Simulation summary

Crystal, Symmetry, System, lab value, Method, Remark, Result
ScHfTi2P2, I4mm, -, -, PET-MAD-S 1.6 (machine-learned potential), -, frequency of the lowest Γ-point optical mode (negative values denote imaginary frequencies) 138.0 cm⁻¹
zinc blende boron phosphide, -, -2% (110) biaxial strain, "unstrained BP (zinc blende, F-43m): highest zone-centre phonon = 794 cm⁻¹ (300 K, Raman scattering)", r2SCAN meta-GGA, without LO-TO splitting, highest-frequency Γ mode without LO–TO splitting 863 cm⁻¹
cubic La3Al, "Pm-3m, no. 221", -, -, DFT (PBEsol), -, average volume per atom 29 Å³/atom
trigonal Pt2Ag, "P-3m1, no. 164", -, -, MS0, -, electronic density of states near the Fermi level (within about 0.2 eV) 0.979 states/eV per atom; Fermi velocity averaged over the Fermi surface 4.689 10⁵ m/s
tetragonal Pb2LaNbO6, "I4/m, no. 87", -, -, HSE06 hybrid DFT, -, average volume per atom 15 Å³/atom
tetragonal InGaAl2Sb4, "P-42m, no. 111", -, -, DFT-LDA, -, harmonic mean of the directional hole effective masses 0.101 m₀; Hill shear modulus 28.66 GPa; E_VRH 73.00 GPa; C11 80.71 GPa; C12 40.63 GPa
LiYPdSn, F-43m, -, -, DFT-LDA, -, conduction-band effective mass 0.63 m₀
rhombohedral Ba2CoSi, "R3m, no. 160", -, -, r2SCAN+rVV10, -, ΔHf -0.1 eV/atom
ZnAl2Se4, P-42m, +1.5% uniaxial strain along [110], "unstrained ZnAl2Se4 (I-4): band gap = 3.52 eV (13 K, optical energy gap)", HSE06 hybrid DFT, -, calculated lowest direct bandgap 2.962 eV; energy difference ΔE with respect to the unstrained lattice 1.556 meV atom⁻¹; uniaxial stress (tension positive) 1.401 GPa
trigonal B2NP, "P3m1, no. 156", -, -, MN15-L, -, conduction-band effective mass 0.38 m₀
tetragonal BeTe (beryllium telluride), "P42/mnm, no. 136", [110] axis strained uniaxially by -2%, -, DFT (PBEsol), -, static εr 8
cubic LiMgZrAu, "F-43m, no. 216", -, -, r2SCAN meta-GGA, -, "κl,avg (300 K) 8.716 W m⁻¹ K⁻¹; Tr(κL)/3 at room temperature with zero isotopic mass variance 8.938 W m⁻¹ K⁻¹"
monoclinic Cu2HgSiSeTe3, "Cm, no. 8", -, -, HSE06 hybrid DFT, -, calculated VBM–CBM gap 0.8 eV
CrGa2Se4, P-3m1, -, -, LDA+U, -, electronic density of states near the Fermi level (within about 0.2 eV) 0.343 states/eV per atom; spin polarisation in the vicinity of the Fermi level 70.73 %; largest local spin magnetic moment μ_spin 3.729 Bohr magnetons
tetragonal Mg2PbSiP4, "I-4, no. 82", -, -, HSE06 hybrid DFT, -, calculated VBM–CBM gap 1.6 eV
tetragonal Hf3Ru2Pd, "P4/mmm, no. 123", -, -, r2SCAN meta-GGA, -, frequency of the lowest Γ-point optical mode (negative values denote imaginary frequencies) 64.08 cm⁻¹
Mn4Al3Si, P4/mmm, -, -, DFT (PBEsol), -, mass density 5.707 g/cm³; mean nearest-neighbour distance 2.476 angstrom; unit cell dimension a 2.838 angstrom; lattice parameter c 11.87 angstrom; average distance from the Mn site to the atoms in its nearest-neighbour shell 2.590 angstrom
tetragonal YCo2NiB, "P4/mmm, no. 123", lattice fixed to that of YRh2NiB, -, HSE06 hybrid DFT, doubtful, frequency of the lowest Γ-point optical mode (negative values denote imaginary frequencies) 56.42 cm⁻¹
CdSe, Fm-3m, -, "bulk modulus = 74 GPa (6-coordinate, high-pressure phase)", PET-OMAD-S (machine-learned potential), -, B0 66 GPa
rhombohedral Ga4BP5, "R3m, no. 160", -, -, r2SCAN+D3(BJ)-ATM, -, conduction-band effective mass 0.24 m₀
orthorhombic Hf2TaTiN2, "Amm2, no. 38", lattice fixed to that of Hf2ZrTiN2, -, r2SCAN+D3(BJ), -, calculated VBM–CBM gap 0.0 eV
rhombohedral MgGe2, "R-3m, no. 166", -, -, DFT-LDA, -, average volume per atom 20 Å³/atom
IrRhPt10, C2/m, -, -, PET-OMAD-S (machine-learned potential), -, Hill shear modulus 75.32 GPa; E_VRH 207.4 GPa; Γ-point frequency of the computational cell's topmost phonon branch 210.8 cm⁻¹; ΔE_mix vs. Cmmm RhPt5 and Cmmm IrPt5 -1.396 meV atom⁻¹; Poisson's ratio (Voigt–Reuss–Hill average) 0.377; polycrystalline P-wave velocity 4.260 km/s
Mn, R-3m, -2% biaxial strain in the (0001) plane, -, PET-OMAD-S (machine-learned potential), -, energy difference ΔE with respect to the unstrained lattice 15.07 meV atom⁻¹; average in-plane stress (tensile positive) -11.17 GPa